[HSE06] ScIn2AlN4 (space group I-4): calculated minimum direct band gap = 2.987 eV
[HSE06] Cs3H2F (space group I4/mmm, tetragonal), (110) slab, t_film = 12.2 Å: calculated minimum direct band gap = 3.523 eV
[HISS] SrSnS2 (space group P21/m, monoclinic), (100) slab, t_film = 8.4 Å: calculated minimum direct band gap = 2.267 eV
[r2SCAN+rVV10] GeTe (space group R-3m, rhombohedral), nanosheet, 3-layer (remark: doubtful: the gap is so narrow that the bands may be crossed or inverted): calculated minimum direct band gap = 0.371 eV
[MS2] Cd2OS (space group I-42d, tetragonal): calculated minimum direct band gap = 0.435 eV
[sX-LDA] RhGaSe3 (space group P21/m), sheet, 2 layers: calculated minimum direct band gap = 1.493 eV
[vdW-DF-cx] InSbSe3 (space group P3m1, trigonal): calculated minimum direct band gap = 0.677 eV; vs experiment: InSbSe3 (Pnma): band gap 0.92 eV (optical measurement)
[HISS] CsPbAs (space group R3m, rhombohedral): calculated minimum direct band gap = 0.964 eV